niningerite (magnesium monosulfide) was studied in r2SCAN, where its pressure coefficient of the band gap dE_g/dP equals 27.0 meV/GPa, its calculated hydrostatic deformation potential of the gap (dE_g/dlnV) equals -2.15 eV, its calculated derivative of the smallest direct gap with respect to ln V equals -8.41 eV and its bulk modulus of elasticity equals 79.7 GPa. As measured, it has a bulk modulus of 78.9 GPa (powder, high-pressure equation of state).

PtCuZn$_4$ in C2/m, #12 was studied in r2SCAN, where its interband contribution to ε$_2$ at 0.5 eV equals 84, its interband contribution to ε$_2$ at 0.75 eV equals 56, its interband contribution to ε$_2$ at 1 eV equals 26, its interband contribution to ε$_2$ at 1.25 eV equals 16, its interband contribution to ε$_2$ at 1.5 eV equals 11 and its interband contribution to ε$_2$ at 2 eV equals 11.

Within r2SCAN, K$_4$Pa$_3$UN$_8$ in R$\bar{3}$m, #166 is found to have an energy above the hull (EAH) of 0.0 meV atom⁻¹, an atomization energy per atom of 5.51 eV per atom, a mass density of 7.01 g/cm3 and a ΔE$_f$ with SOC of -1.395 eV per atom.

Fe$_2$As$_3$P in Pm, #6 was studied in r²SCAN shifted to the HSE06 gap, where its long-wavelength index of refraction equals 4.01, its clamped-ion dielectric permittivity ε(∞) equals 16.1, its n at 589 nm equals 4.86, its long-wavelength birefringence equals 0.262, its optical anisotropy Δn (589 nm) equals 0.844 and its lowest photon energy with direct absorption coefficient α$_{dir}$ ≥ 1 μm⁻¹ equals 1.79 eV.